Relaxed structures from a DFT study of F on S's site in ZnS (F-43m)

They can include metastable forms and reference structures, such as a clean host or a free molecule. Learned potentials proposed many of the starting structures, and made any amorphous part.

A periodic cell (FS26Zn27, charge -1), relaxed in HSE06:
54
Lattice="-8.0852 0 8.0852 0 8.0852 8.0852 -8.0852 8.0852 0" pbc="T T T"
Zn -2.636 0.094 2.724
Zn -5.384 2.723 2.7
Zn -8.094 5.407 2.708
Zn -5.359 7.945 2.717
S -9.307 9.561 3.922
S -4.028 4.04 4.059
S -6.753 6.713 4.097
Zn -8.112 8.177 5.333
Zn -5.358 0.089 5.447
Zn -8.067 2.739 5.42
Zn -10.778 5.446 5.39
Zn -5.384 5.376 5.423
Zn -10.781 10.716 5.393
S -9.451 6.832 6.715
S -4.038 6.766 6.734
S -6.731 9.463 6.731
S -9.446 12.126 6.727
S -6.746 4.08 6.756
S -12.25 9.561 6.864
Zn -8.118 5.451 8.048
Zn -10.745 2.736 8.1
Zn -13.459 5.41 8.07
Zn -2.724 5.38 8.08
Zn -5.391 8.119 8.086
Zn -10.837 8.173 8.055
Zn -8.088 10.809 8.081
Zn -8.106 16.033 8.056
Zn -5.86 2.699 8.557
S -9.413 4.081 9.422
S -12.063 6.703 9.417
S -6.735 6.769 9.432
F -14.782 8.283 9.397
S -9.439 9.462 9.436
S -4.034 9.462 9.429
S -12.144 12.169 9.441
S -6.734 12.151 9.433
S -9.482 14.8 9.454
Zn -7.625 2.71 10.321
Zn -10.744 5.371 10.79
Zn -8.082 8.119 10.777
Zn -10.812 10.825 10.761
Zn -13.437 13.54 10.815
S -9.434 6.766 12.131
S -12.167 9.422 12.084
S -6.739 9.46 12.135
S -9.45 12.13 12.145
S -14.809 12.17 12.11
S -12.1 14.919 12.149
Zn -8.094 5.374 13.441
Zn -13.49 10.823 13.44
Zn -10.78 8.126 13.473
S -12.105 12.128 14.803
S -14.803 14.791 14.761
S -9.389 9.422 14.861

A periodic cell (FS26Zn27, net moment 1 μB), relaxed in HSE06 with forces of up to 0.12 eV/Å left:
54
Lattice="-8.0852 0 8.0852 0 8.0852 8.0852 -8.0852 8.0852 0" pbc="T T T"
Zn -2.682 0.045 2.714
Zn -5.39 2.704 2.704
Zn -8.085 5.393 2.701
Zn -2.696 5.399 2.709
S -6.747 6.765 4.029
S -9.41 9.489 4.017
S -4.052 4.049 4.058
Zn -5.384 0.018 5.401
Zn -8.085 2.706 5.398
Zn -10.784 5.403 5.393
Zn -5.404 5.403 5.397
Zn -0.008 5.397 5.396
Zn -8.105 8.129 5.37
Zn -10.791 10.779 5.404
S -4.048 6.744 6.745
S -9.437 6.76 6.725
S -6.738 9.439 6.735
S -6.751 4.035 6.767
S -12.165 9.455 6.781
S -9.443 12.134 6.753
Zn -10.774 2.716 8.093
Zn -8.105 5.417 8.085
Zn -2.699 5.405 8.101
Zn -16.126 8.076 8.1
Zn -10.787 8.1 8.083
Zn -5.395 8.106 8.09
Zn -8.088 10.789 8.086
Zn -13.553 10.757 8.167
F -14.55 8.954 9.212
S -9.44 4.062 9.433
S -12.119 6.724 9.422
S -6.739 6.744 9.434
S -9.436 9.434 9.437
S -4.04 9.444 9.435
S -12.152 12.121 9.449
S -6.737 12.127 9.437
S -9.415 14.849 9.451
Zn -7.988 2.691 10.667
Zn -13.484 8.071 10.728
Zn -5.393 5.418 10.796
Zn -8.086 8.094 10.783
Zn -10.788 10.786 10.782
S -9.437 6.748 12.14
S -12.162 9.426 12.102
S -6.74 9.433 12.138
S -14.829 12.147 12.127
S -9.437 12.125 12.133
S -12.117 14.844 12.134
Zn -10.786 8.101 13.481
Zn -13.493 10.798 13.46
S -12.125 12.117 14.812
S -14.812 14.818 14.824
S -9.403 9.431 14.856
Zn -13.468 13.47 16.163

A periodic cell (FS26Zn27, charge +1), relaxed in DD-RSH-CAM:
54
Lattice="-8.0852 0 8.0852 0 8.0852 8.0852 -8.0852 8.0852 0" pbc="T T T"
Zn -5.392 2.702 2.69
Zn -0.205 2.914 2.901
S -4.04 4.036 4.041
S -6.756 6.756 4.015
S -9.433 9.408 4.044
Zn -2.694 2.698 5.392
Zn -5.383 5.431 5.355
Zn -8.068 8.081 5.411
Zn -5.376 10.752 5.392
S -6.758 4.057 6.72
S -9.436 6.729 6.73
S -4.048 6.747 6.745
S -12.124 9.405 6.737
S -6.736 9.434 6.738
S -9.43 12.124 6.74
Zn -5.192 2.9 7.888
Zn -8.077 5.427 8.089
Zn -2.661 5.432 8.082
Zn -10.753 8.079 8.098
Zn -5.389 8.102 8.088
Zn -8.079 10.787 8.087
Zn -2.694 10.752 8.07
Zn -5.379 13.444 8.074
Zn -16.076 8.097 8.172
S -9.449 4.059 9.408
S -6.737 6.748 9.432
S -12.152 6.753 9.407
F -14.808 9.028 9.422
S -9.429 9.437 9.43
S -4.038 9.437 9.435
S -6.736 12.124 9.433
S -12.109 12.14 9.455
S -9.401 14.841 9.453
Zn -13.559 8.097 10.688
Zn -10.813 5.432 10.783
Zn -5.394 5.428 10.772
Zn -8.082 8.103 10.779
Zn -2.715 8.08 10.764
Zn -10.776 10.751 10.792
Zn -8.091 13.448 10.789
S -9.421 6.743 12.12
S -12.179 9.396 12.075
S -6.733 9.436 12.128
S -14.796 12.144 12.145
S -9.436 12.102 12.133
S -12.118 14.814 12.133
Zn -8.087 5.431 13.51
Zn -10.778 8.089 13.473
Zn -5.402 8.079 13.45
Zn -8.096 10.752 13.473
Zn -10.777 13.46 13.473
S -12.116 12.102 14.814
S -14.796 14.838 14.849
S -9.376 9.395 14.876

A periodic cell (FS26Zn27, net moment 1 μB), relaxed in DD-RSH-CAM with forces of up to 0.12 eV/Å left:
54
Lattice="-8.0852 0 8.0852 0 8.0852 8.0852 -8.0852 8.0852 0" pbc="T T T"
Zn -8.037 8.042 0.045
Zn -2.669 0.047 2.704
Zn -5.386 2.708 2.695
Zn -5.43 8.038 2.652
S -4.035 4.042 4.047
S -6.752 6.733 4.048
S -9.35 9.507 3.962
Zn -5.378 0.046 5.413
Zn -8.081 2.706 5.403
Zn -10.778 5.415 5.389
Zn -5.379 5.394 5.397
Zn -8.094 8.131 5.365
Zn -10.777 10.765 5.39
S -6.751 4.059 6.748
S -9.446 6.79 6.721
S -4.038 6.754 6.737
S -6.732 9.447 6.733
S -9.433 12.129 6.733
S -12.205 9.507 6.816
Zn -10.764 2.706 8.085
Zn -8.101 5.432 8.065
Zn -2.699 5.395 8.079
Zn -10.803 8.131 8.073
Zn -5.39 8.102 8.086
Zn -8.084 10.793 8.083
Zn -5.572 2.696 8.268
S -9.418 4.06 9.416
S -12.119 6.734 9.415
S -6.736 6.751 9.431
F -14.815 8.839 9.436
S -9.434 9.446 9.435
S -4.036 9.447 9.429
S -12.138 12.146 9.447
S -6.735 12.134 9.432
S -9.433 14.821 9.45
Zn -7.899 2.697 10.595
Zn -10.77 5.394 10.787
Zn -5.371 5.434 10.797
Zn -8.08 8.102 10.777
Zn -10.793 10.791 10.775
Zn -8.094 13.463 10.791
S -9.43 6.754 12.128
S -12.169 9.415 12.083
S -6.738 9.447 12.131
S -14.805 12.146 12.115
S -9.445 12.118 12.14
S -12.109 14.875 12.143
Zn -8.089 5.396 13.467
Zn -10.777 8.108 13.474
Zn -13.476 10.791 13.459
S -12.112 12.118 14.808
S -14.802 14.821 14.818
S -9.385 9.414 14.867
Zn -13.461 13.463 16.158

A periodic cell (FS26Zn27, charge -1), relaxed in DD-RSH-CAM:
54
Lattice="-8.0852 0 8.0852 0 8.0852 8.0852 -8.0852 8.0852 0" pbc="T T T"
Zn -2.637 0.091 2.715
Zn -5.386 2.73 2.695
Zn -8.1 5.413 2.712
Zn -5.386 7.966 2.69
S -9.305 9.565 3.916
S -4.027 4.046 4.057
S -6.748 6.714 4.097
Zn -8.105 8.175 5.332
Zn -5.37 0.088 5.444
Zn -8.065 2.739 5.425
Zn -10.777 5.444 5.388
Zn -5.379 5.374 5.432
Zn -10.781 10.718 5.397
S -9.454 6.838 6.711
S -4.031 6.776 6.73
S -6.73 9.466 6.734
S -9.443 12.137 6.726
S -6.74 4.075 6.768
S -12.257 9.556 6.868
Zn -8.121 5.451 8.049
Zn -10.743 2.739 8.102
Zn -13.456 5.413 8.068
Zn -2.734 5.377 8.08
Zn -5.391 8.113 8.087
Zn -10.833 8.172 8.065
Zn -8.085 10.816 8.082
Zn -8.074 16.057 8.086
Zn -13.923 10.733 8.534
S -9.4 4.074 9.429
S -12.064 6.706 9.418
S -6.737 6.766 9.431
F -14.785 8.255 9.403
S -9.432 9.466 9.439
S -4.036 9.466 9.426
S -12.159 12.163 9.438
S -6.737 12.165 9.433
S -9.481 14.802 9.446
Zn -15.728 10.742 10.34
Zn -10.736 5.371 10.79
Zn -8.082 8.111 10.778
Zn -10.814 10.826 10.758
Zn -13.438 13.541 10.816
S -9.439 6.772 12.136
S -12.175 9.43 12.077
S -6.742 9.467 12.129
S -9.45 12.128 12.147
S -14.815 12.163 12.096
S -12.099 14.925 12.153
Zn -8.092 5.373 13.433
Zn -13.493 10.825 13.439
Zn -10.78 8.146 13.472
S -12.104 12.129 14.8
S -14.806 14.793 14.763
S -9.383 9.426 14.871

A periodic cell (FS26Zn27, net moment 1 μB), relaxed in DD-RSH-CAM with forces of up to 0.10 eV/Å left:
54
Lattice="-8.0852 0 8.0852 0 8.0852 8.0852 -8.0852 8.0852 0" pbc="T T T"
Zn -2.68 0.043 2.705
Zn -5.394 2.708 2.704
Zn -8.085 5.392 2.703
Zn -2.696 5.397 2.716
S -6.738 6.768 4.026
S -9.393 9.495 3.999
S -4.051 4.05 4.057
Zn -5.382 0.021 5.397
Zn -8.084 2.709 5.4
Zn -10.779 5.406 5.391
Zn -5.405 5.4 5.404
Zn -0.015 5.396 5.399
Zn -8.094 8.13 5.369
Zn -10.792 10.778 5.406
S -9.434 6.77 6.719
S -4.054 6.754 6.747
S -6.736 9.444 6.738
S -6.745 4.03 6.778
S -12.18 9.463 6.795
S -9.449 12.137 6.756
Zn -10.767 2.708 8.09
Zn -8.105 5.414 8.084
Zn -2.71 5.407 8.104
Zn -16.093 8.088 8.126
Zn -10.785 8.104 8.08
Zn -5.398 8.105 8.098
Zn -8.088 10.792 8.086
Zn -13.61 10.711 8.224
F -14.552 8.918 9.197
S -9.44 4.063 9.433
S -12.116 6.723 9.418
S -6.743 6.744 9.435
S -9.435 9.444 9.437
S -4.042 9.453 9.435
S -12.164 12.116 9.443
S -6.738 12.133 9.435
S -9.411 14.852 9.445
Zn -7.963 2.689 10.647
Zn -13.502 8.079 10.702
Zn -5.392 5.415 10.797
Zn -8.089 8.096 10.782
Zn -10.793 10.787 10.78
S -9.438 6.757 12.142
S -12.17 9.419 12.092
S -6.745 9.44 12.134
S -14.827 12.147 12.128
S -9.438 12.126 12.129
S -12.111 14.849 12.133
Zn -10.788 8.109 13.486
Zn -13.487 10.793 13.459
S -12.118 12.116 14.809
S -14.808 14.819 14.818
S -9.388 9.423 14.863
Zn -13.466 13.463 16.159
